Computed values

Task: estimate the SCAN+rVV10 result for trigonal Se (+3% shear deformation between [11$\bar{2}$0] and [0001]) (remark: doubtful: it relaxed to a cell whose proportions differ from the given one's by over 8%).
Answer: strong-absorption onset (α = 10 μm⁻¹) 1.618 eV, power reflection coefficient at 589 nm 34.76 %, refractive index at 589 nm 3.768, optical extinction coefficient at a wavelength of 589 nm 0.606, refractive index at 193 nm 1.645 and optical extinction coefficient at a wavelength of 193 nm 1.272
Experiment gives unstrained Se (trigonal, class 32, P3121) a refractive index of 2.737 (single crystal, at 1150 nm, in the basal plane).

Task: estimate the rVV10 result for FeNb$_{2}$S$_{6}$ (Cm) (uniaxially strained by +1.6% along [010], zero transverse strain) (remark: doubtful).
Answer: m$_{e}$* 0.55 mₑ

Task: estimate the PBEsol+SOC result for Ba$_{3}$FeSn$_{2}$O$_{9}$ (P$\bar{3}$m1) (under an applied pressure of 10 GPa) (remark: doubtful: the smearing may have much effect on the result).
Answer: net magnetic moment μ 0.27 μB per atom

Q: What does MACE-MPA-0 (machine-learned potential) give for ZrTaCSn (P3m1) (P3m1 site ordering, fraction of unlike pairs = 17%)?
A: The energy relative to the P$\bar{3}$m1 ordering is -6.587 meV/atom.

Q: What does OFR2 give for Zr3TaGa2C2 (P-3m1) (remark: doubtful: it includes the strain energy of another functional's geometry)?
A: The enthalpy of formation is -0.78 eV per atom.

Q: What does PBEsol give for Li$_{7}$Mn$_{5}$O$_{12}$ (P2/m) (biaxially strained by -3% in the (100) plane, cell otherwise fixed)?
A: The ⟨d$_{NN}$⟩ is 1.913 angstrom, the shortest Mn–neighbor distance in the first coordination shell is 1.863 angstrom and the maximum distance from Mn to its first-shell neighbors is 1.945 angstrom.

Q: What does r2SCAN give for Ru2SiGe (P21)?
A: The elastic Debye temperature θ$_{D}$ is 457.7 K.

Task: estimate the PBEsol result for ZnBAsO$_{5}$ (P3$_{1}$21).
Answer: calculated energy band gap 1.66 eV

Q: What does r2SCAN give for Pt$_{2}$Ni$_{3}$TiAl$_{6}$ (Amm2)?
A: The maximum distance from Pt to its first-shell neighbors is 3.321 angstrom.

Task: estimate the HSE06 result for LiBiOSe (P4/nmm).
Answer: atomic volume 17.6 Å³/atom

Q: What does HSE06 give for CdCN$_{2}$ (R$\bar{3}$m)?
A: The atomic volume is 13.4 Å³/atom.
Experiment gives it a volume of 13.10 Å³/atom (diffraction).

Task: estimate the PET-OMat-S (machine-learned potential) result for Au$_{5}$Cu$_{4}$Ge$_{2}$Sb (P3m1) (remark: without LO-TO splitting).
Answer: top zone-centre optical mode 196 cm^-1

Q: What does HSE06 give for Ba3Be3As2PH3 (R3) (+0.8% biaxial strain in the (10-10) plane)?
A: The c-axis length is 15.05 angstrom, the density ρ is 4.759 g/cm3, the ⟨d$_{NN}$⟩ is 1.942 angstrom, the shortest H–neighbor distance in the first coordination shell is 1.456 angstrom, the maximum distance from H to its first-shell neighbors is 1.456 angstrom and the lattice strain Δd/d$_{0}$ of the (10$\bar{1}$0) planes is -0.366 %.

Task: estimate the r2SCAN+D3(BJ) result for cinnabar-type HgSe (P3$_{2}$21) (remark: doubtful: two programs disagree under rev-vdW-DF2).
Answer: ⟨d$_{NN}$⟩ 2.527 angstrom, shortest Se–neighbor distance in the first coordination shell 2.527 angstrom and maximum distance from Se to its first-shell neighbors 2.527 angstrom

Task: estimate the r2SCAN result for Hf$_{3}$NbCN$_{2}$ (Imm2) (-0.5% [001] uniaxial strain).
Answer: maximum distance from C to its first-shell neighbors 2.280 angstrom and mean strain normal to the load axis 0.113 %

Task: estimate the BEEF-vdW result for Sr2SI2 (R-3m).
Answer: minimum optical phonon frequency ω$_{min}$ at the Γ point (imaginary modes negative) 41.73 cm^-1

Task: estimate the HSE06 result for TiWPt$_{2}$Al$_{4}$ (Pmm2).
Answer: calculated energy band gap 0.00 eV

Task: estimate the LDA result for Ca$_{2}$HgO$_{3}$ (Immm).
Answer: enthalpy of formation -2.34 eV per atom

Task: estimate the PBEsol result for Ca$_{2}$LuAgTe$_{4}$ (P2/m) (remark: doubtful: the gap is so narrow that the bands may be inverted).
Answer: m$_{e}$* 0.31 mₑ

Task: estimate the PET-OMat-S (machine-learned potential) result for KMg4As3 (P4/mmm).
Answer: minimum optical phonon frequency ω$_{min}$ at the Γ point (imaginary modes negative) 36.21 cm^-1

Task: estimate the optB88-vdW result for rock salt SrO.
Answer: Voigt–Reuss–Hill shear modulus 62.63 GPa, aggregate Young's modulus Y (VRH) 153.8 GPa, second-order elastic constant C$_{11}$ 190.2 GPa, second-order elastic constant C$_{44}$ 57.01 GPa and polycrystalline transverse sound velocity 3.553 km/s
In the lab, it shows a shear modulus of 58.7 GPa (300 K, Hill average of single-crystal elastic constants), a Young's modulus of 143 GPa (cubic, polycrystal, 293 K, isotropic average from single-crystal data), a C11 of 160.1 GPa (rock salt, single crystal), a C44 of 56 GPa and a transverse speed of sound of 3.423 km/s (rock salt, single crystal, 298 K, Hill average from single-crystal constants, ultrasonic pulse).

Q: What does PET-OMat-S (machine-learned potential) give for Hf$_{3}$B$_{4}$ (Immm) (under an applied pressure of 15 GPa)?
A: The atomic volume is 10.9 Å³/atom.

Task: estimate the OFR2 result for Au5In (P-62m).
Answer: atomic volume 17.7 Å³/atom

Q: What does MACE-MPA-0 (machine-learned potential) give for Cu$_{6}$Fe$_{2}$GeS$_{8}$ (P$\bar{4}$m2) (remark: not the ground state)?
A: The atomic volume is 17.5 Å³/atom.